## BiSbAs2O8 (space group Pm)
rVV10 results
remark: doubtful
electron band mass: 0.79 m_e

## CaIrO3-type NaMgF3, unrelaxed symmetry: Cmcm
DFT-r2SCAN results
D_calc: 3.177 g/cm^3
average nearest-neighbor distance: 2.043 Å
cell length a: 2.987 Å
lattice parameter b: 9.966 Å
lattice constant c: 7.326 Å
minimum pair distance r_min around Mg sites: 1.966 Å
experiment: NaMgF3 (neighborite, Pnma): density 3.06 g/cm³ (calculated from lattice constants, X-ray cell)

## rhombohedral ordered Mg0.5Zn0.5Si0.5Ge0.5O3 (space group R3), biaxially strained by -1.5% in the (0001) plane
DFT-PBE results
electron band mass: 0.34 m_e

## MnP-type NiSi, biaxially strained by +0.8% in the (001) plane
MACE-MPA-0 (machine-learned potential) results
volume per atom: 12 A^3/atom
experiment: unstrained NiSi (Pnma): volume 12.10 Å³/atom (diffraction)

## cubic NdS (space group Fm-3m), +1.2% strain applied along the [001] axis
SCAN results
net spin moment: 1.8 μB per atom

## tetragonal MnFeCoNi (space group P4mm)
DFT-PBE results
net spin moment: 0.9 μB per atom
experiment: MnFeCoNi (fcc, Fm-3m): saturation moment per atom 0.19 μB (as-cast, not at 0 K)

## HfSSe, 2D form, biaxially strained in plane by +2.25%
DFT (LDA) results
remark: doubtful
electron affinity χ: 5.1 eV

## hexagonal AlBNAs (space group P-6m2)
PBE+D3(BJ) results
remark: doubtful
C44: 10.66 GPa
Poisson's ratio (Voigt–Reuss–Hill average): 0.245

## rhombohedral ordered Al0.5In1.5O3 (space group R3)
SevenNet-0+D3(BJ) (machine-learned potential) results
lowest zone-center optical phonon frequency (negative if imaginary): 126.1 cm^-1

## orthorhombic Mg2Cd4SeTe5 (space group Pmm2)
DFT-PBEsol results
remark: without LO-TO splitting
maximum zone-center phonon frequency (no LO-TO splitting): 282 cm^-1

## tetragonal Fe2CoPd (space group P4/mmm)
RPBE results
net spin moment: 2.0 μB per atom

## monoclinic ordered GeS0.125Se0.875 (space group Pm), biaxially strained by +1.2% in the (001) plane
DFT (LDA) results
volume per atom: 21 A^3/atom

## rhombohedral ordered Ga0.4Al0.6As0.8Sb0.2 (space group R3m)
DFT-PBE results
lowest zone-center optical phonon frequency (negative if imaginary): 41.21 cm^-1

## MoS2, 2D form
DFT-HSE06 results
calculated lowest direct band-gap energy E_dir: 2.309 eV

## hexagonal YScH6O6 (space group P-6)
MACE-MPA-0 (machine-learned potential) results
remark: without LO-TO splitting
maximum zone-center phonon frequency (no LO-TO splitting): 3666 cm^-1

## tetragonal Zr2TiSiO8 (space group I-4m2)
DFT-PBEsol results
remark: without LO-TO splitting
maximum zone-center phonon frequency (no LO-TO splitting): 948 cm^-1

## HgZn5Te6 (space group Pm)
DFT-r2SCAN results
calculated electronic band gap: 1.2 eV

## rhombohedral ordered Sc0.75In0.25N (space group R-3m), at a pressure of 5 GPa
DFT-PBEsol results
volume per atom: 11 A^3/atom

## tetragonal InGa3Al2N6 (space group P-4m2), -2.25% biaxial strain in (110), no Poisson relaxation
PET-OMat-S (machine-learned potential) results
remark: without LO-TO splitting
maximum zone-center phonon frequency (no LO-TO splitting): 788 cm^-1

## orthorhombic ordered WGe0.5Si1.5 (space group Amm2), -1% strain applied along the [100] axis
DFT-PBE results
volume per atom: 14 A^3/atom

## Ge2SiC (space group P-6m2)
PBE0 results
calculated electronic band gap: 0.0 eV

## AlGaN2 (space group P3m1)
HSE06@PBE results
calculated lowest direct band-gap energy E_dir: 4.219 eV

## V3CrO8 (space group C2/m), -1.5% biaxial strain in the (100) plane
PET-OMat-S (machine-learned potential) results
elastic strain energy: 3.122 meV/atom
average in-plane stress (tensile positive): -3.783 GPa

## orthorhombic ordered TiSi0.5Ge0.5O4 (space group Imm2)
DFT-r2SCAN results
hole conductivity effective mass (directional harmonic mean): 1.591 m_e

## tetragonal ordered Sn0.125Si0.375Ge0.5 (space group I-42m)
DFT-r2SCAN results
remark: without LO-TO splitting
maximum zone-center phonon frequency (no LO-TO splitting): 406 cm^-1

## SrPtZn (space group Ima2), +1.6% biaxial strain in the (001) plane, other dimensions held
DFT-PBE results
average nearest-neighbor distance: 2.779 Å
minimum first-shell distance around Zn: 2.585 Å
maximum first-shell bond length around zinc: 2.849 Å

## tetragonal ordered Ba0.5Ca0.5MnBi2 (space group P4mm)
DFT-r2SCAN results
remark: not the ground state
net spin moment: 1.1 μB per atom

## monoclinic ordered Ta0.25Nb0.75P (space group C2), biaxially strained by -3% in the (010) plane
DFT-PBEsol results
volume per atom: 15 A^3/atom

## monoclinic Au2BiSbS4 (space group Cc)
r²SCAN+rVV10 results
electron band mass: 1.13 m_e

## CaZnFe4O8 (space group R3m)
DFT (LDA) results
density of states within about 0.4 eV of the Fermi energy: 0.523 states/eV per atom
spin polarization near EF: -19.85 %
maximum spin magnetic moment on a single atom: 3.371 μ_B

## rhombohedral TaSi4C5 (space group R3m)
DFT-PBEsol results
E_form: -0.1 eV atom⁻¹

## ZrTiS2Se2, sheet, +2% uniaxial strain in its plane, at right angles to a shortest lattice vector
DFT-PBE results
elastic strain energy: 3.262 meV/atom
in-plane uniaxial stress (+ tensile, − compressive): 1.372 N/m